{"compound": "In4Al2As3P3", "space_group": "P3m1", "method": "HSE06", "calculated smallest direct gap [eV]": 1.414}
{"compound": "BNbO4", "space_group": "F-43m, cubic", "system": "(001) plane strained biaxially by +2%", "method": "r2SCAN+D3(BJ)", "calculated smallest direct gap [eV]": 4.912}
{"compound": "ZrPt2Se5Te", "space_group": "Cm, monoclinic", "method": "DSH+SOC", "calculated smallest direct gap [eV]": 0.771}
{"compound": "Cd4HgTe5", "space_group": "I-4m2, tetragonal", "experiment": "Cd4HgTe5 (alloy, F-43m): band gap 1.05 eV (300 K, optical transmission)", "method": "HSE06", "calculated smallest direct gap [eV]": 1.123}
{"compound": "Cd2Zn3S3Se2", "space_group": "R3m, rhombohedral", "method": "HSE06", "calculated smallest direct gap [eV]": 1.813}
{"compound": "CsKAg2O4", "space_group": "C2, monoclinic", "system": "(001) plane strained biaxially by -2%", "method": "PBEsol", "calculated smallest direct gap [eV]": 1.474}
{"compound": "CuGa2AsTe2", "space_group": "I-4m2, tetragonal", "method": "HISS", "calculated smallest direct gap [eV]": 1.265}
{"compound": "GaAlAs2", "space_group": "P2/m, monoclinic", "method": "HSE06", "calculated smallest direct gap [eV]": 0.773}
{"compound": "Sr2OTe", "space_group": "P4/nmm, tetragonal", "system": "fixed Ba2OTe cell", "method": "HSE06", "calculated smallest direct gap [eV]": 2.869}
{"compound": "MgHg3S2Te2", "space_group": "Amm2, orthorhombic", "system": "fixed CdHg3S2Te2 cell", "method": "r2SCANh", "calculated smallest direct gap [eV]": 0.556}
{"compound": "FrRbK2OCl2", "space_group": "I4mm, tetragonal", "method": "DSH", "calculated smallest direct gap [eV]": 4.362}
{"compound": "Sr2CdO3", "space_group": "Immm", "system": "on the lattice of Ca2CdO3", "method": "HSE06", "calculated smallest direct gap [eV]": 4.431}
{"compound": "Rb2ZrCl4Br2", "space_group": "I4/m", "experiment": "Rb2ZrCl4Br2 (alloy, Fm-3m): optical gap 3.78 eV (optical band gap)", "method": "HSE06", "calculated smallest direct gap [eV]": 4.569}
{"compound": "tetradymite-type Bi2Te2Se", "system": "+3% [1-100] uniaxial strain", "experiment": "unstrained Bi2Te2Se (kawazulite, rhombohedral tetradymite-type, R-3m): band gap 0.3 eV (single crystal, 295 K, infrared reflectance with Kramers-Kronig analysis)", "method": "evGW@r2SCAN", "calculated smallest direct gap [eV]": 0.511}
{"compound": "Ba2AuAs", "space_group": "Fm-3m, cubic", "system": "fixed Ba2AuSb cell", "method": "rSCAN", "calculated smallest direct gap [eV]": 1.077}
{"compound": "K2Ca2BiAs", "space_group": "P4mm", "method": "r2SCAN", "calculated smallest direct gap [eV]": 1.555}
{"compound": "GeSi5", "space_group": "Cmc21, orthorhombic", "method": "HSEsol", "calculated smallest direct gap [eV]": 1.020}
{"compound": "Pb6SiO8", "space_group": "F-43m", "system": "on the lattice of Sn6SiO8", "method": "HSE06", "calculated smallest direct gap [eV]": 3.184, "median energy of the optical transitions [eV]": 6.689}
{"compound": "SrBi2S6", "space_group": "P-31m, trigonal", "system": "-1% [1-100] uniaxial strain", "method": "r2SCAN+SOC", "calculated smallest direct gap [eV]": 0.373}
{"compound": "hexagonal-diamond Ge", "space_group": "P63/mmc", "method": "r2SCANh", "calculated smallest direct gap [eV]": 0.512}
{"compound": "Cu2CdSnSeTe3", "space_group": "Cm, monoclinic", "system": "-1.5% [010] uniaxial strain", "method": "r2SCAN", "remark": "doubtful: the gap is so narrow that the bands may be crossed or inverted", "calculated smallest direct gap [eV]": 0.103}
{"compound": "Mg6S2Te3Se", "space_group": "Cm, monoclinic", "method": "HSE06", "calculated smallest direct gap [eV]": 2.457, "hole mass (harmonic mean over directions) [m_e]": 0.487}
{"compound": "Pb2SnS3", "space_group": "Immm, orthorhombic", "system": "(010) plane strained biaxially by +1%", "method": "HSE06", "calculated smallest direct gap [eV]": 0.444, "energy relative to the unstrained cell [meV/atom]": 2.353, "mean in-plane stress, positive in tension [GPa]": 1.412}
{"compound": "orthorhombic BeSiN2", "method": "HSE06", "calculated smallest direct gap [eV]": 6.683}